First-principles data

PBEsol predicts that Ge2SiC [Pmm2] (at 7.5 GPa) has a lattice parameter along the a axis of 3.475 Å, a unit-cell parameter b of 3.504 Å, a c-axis lattice parameter of 15.34 Å, a crystal density of 4.945 g/cm3, an average nearest-neighbour interatomic distance of 2.111 Å and a minimum first-shell distance around Si of 2.261 Å.
PBE predicts that MgZn₆Se₇ [No. 160] ((0001) biaxial strain, ε = +1.6%) has a lattice parameter along the a axis of 4.145 Å, a c-axis lattice parameter of 69.40 Å, a crystal density of 4.676 g/cm3, an average nearest-neighbour interatomic distance of 2.494 Å, a minimum first-shell distance around Se of 2.483 Å and a longest Se–neighbour distance in the first coordination sphere of 2.601 Å.
PBEsol gives MnZnAl₄Te₈ [No. 5] a lattice parameter along the a axis of 13.46 Å, a unit-cell parameter b of 5.890 Å, a c-axis lattice parameter of 11.77 Å, a crystal density of 4.938 g/cm3, an average nearest-neighbour interatomic distance of 2.641 Å and an interaxial angle β in the conventional cell of 115.9 °.
PBE gives GaB₅N₅P [No. 156] ((0001) biaxial strain, ε = -2.4%) a lattice parameter along the a axis of 2.713 Å, a c-axis lattice parameter of 14.07 Å, a crystal density of 4.161 g/cm3, an average nearest-neighbour interatomic distance of 1.615 Å, a minimum first-shell distance around P of 1.807 Å and a longest P–neighbour distance in the first coordination sphere of 1.973 Å.
PBEsol predicts that NdGa₃ [No. 221] has a lattice parameter along the a axis of 4.260 Å, a crystal density of 7.593 g/cm3 and an average nearest-neighbour interatomic distance of 3.012 Å.
PBEsol predicts that Li₂CdSiSe₄ [No. 82] ((001) biaxial strain, ε = -1.2%) has a lattice parameter along the a axis of 5.840 Å, a c-axis lattice parameter of 11.15 Å, a crystal density of 4.105 g/cm3, an average nearest-neighbour interatomic distance of 2.391 Å, a minimum first-shell distance around Se of 2.285 Å and a longest Se–neighbour distance in the first coordination sphere of 2.621 Å.
PBEsol gives B2 ruthenium monosilicide a lattice parameter along the a axis of 2.915 Å, a crystal density of 8.660 g/cm3, an average nearest-neighbour interatomic distance of 2.524 Å, a minimum first-shell distance around Si of 2.524 Å and a longest Si–neighbour distance in the first coordination sphere of 2.524 Å. In the lab, RuSi (Pm-3m) shows a = 2.913 Å (powder) and a density of 8.5 g/cm³ (β, B2).
PBE predicts that Ga2AsBi [P3m1] (-1% uniaxial strain along [1-100]) has a lattice parameter along the a axis of 4.274 Å, a c-axis lattice parameter of 7.119 Å, a crystal density of 6.199 g/cm3, an average nearest-neighbour interatomic distance of 2.577 Å, a minimum first-shell distance around Ga of 2.516 Å and a longest Ga–neighbour distance in the first coordination sphere of 2.783 Å.